compound, space group, functional, remark, theoretical band gap [eV], experiment
Li3MgTaO5, P-1, HSE, -, 5.84, -
tetragonal LaCuSbF, "P4/nmm, #129", HSE, -, 0.00, -
calciborite (calcium metaborate), -, DD-RSH-CAM, -, 10.29, -
tetragonal NaIn3Se4, "I422, #97", HSE, -, 1.97, -
tetragonal Ac2Ti3O9, "P4/mmm, #123", r²SCAN+U, -, 2.57, -
tetragonal Ba2LuNbO6, "I4/m, #87", HSE, -, 4.64, -
Li6MgHfO6, R3, an optimally tuned hybrid with spin-orbit coupling, -, 8.26, -
tetragonal ReSiO4, "I41md, #109", HSE, -, 1.76, -
orthorhombic RhAsS, "Pca21, #29", HSE, -, 1.87, RhAsS (phase not stated): band gap 1.2 eV
triclinic Na7Bi3O10, "P-1, #2", r²SCAN, -, 1.16, -
monoclinic manganese(II) arsenate (Mn3(AsO4)2), "C2/m, #12", r²SCAN+U, -, 2.11, -
monoclinic K2Cu2ThS4, "C2/m, #12", HSE, -, 1.90, "optical gap 2.17 eV (at an unstated temperature, by optical spectroscopy)"
rhombohedral manganese(III) chloride (MnCl3), "R-3, #148", HSE, -, 1.14, -
Ra2YBiO6, Fm-3m, r²SCANh, -, 3.56, -
orthorhombic SrRhGe, "Pnma, #62", r²SCAN, -, 0.00, -
orthorhombic BaWON2, "Amm2, #38", r²SCAN, -, 1.45, -
monoclinic sodium aluminum hexahydride (Na3AlH6), "P21/c, #14", HSE, -, 4.00, -
Na2Mn2O5, P-1, r²SCAN+U, -, 1.69, -
CsFeCrF7, P21, r²SCAN+U, -, 2.31, -
monoclinic Ba5(O2)4(OH)2, "C2, #5", r²SCAN, -, 2.87, -
tetragonal CuAu7, "I4/mmm, #139", r²SCAN, -, 0.00, -
orthorhombic K3BiO4, "Pmn21, #31", GGA-PBE, -, 1.84, -
BaRu2O5F2, C2, r²SCAN, -, 0.37, -
orthorhombic sodium tricyanomethanide (NaC4N3), "Pmmn, #59", r²SCAN, -, 3.68, -
HfNbIr2Si2, P21/m, r²SCAN, -, 0.00, -
orthorhombic K3Ba2MgSb3, "Amm2, #38", HSE, -, 1.33, -
monoclinic NbSeBr3, "P2/c, #13", HSE, -, 1.69, -
cubic LiZrIrSn, "F-43m, #216", r²SCAN, -, 0.00, -
CaY2ZrO6, P21, HSE, -, 6.31, -
monoclinic Rb3TbI6, "C2, #5", HSE, 4f levels left out, 4.63, -
rhombohedral La2SI2, "R-3m, #166", r²SCAN+rVV10, -, 0.00, -
rhombohedral BiAuS2, "R-3m, #166", HSE, -, 0.35, -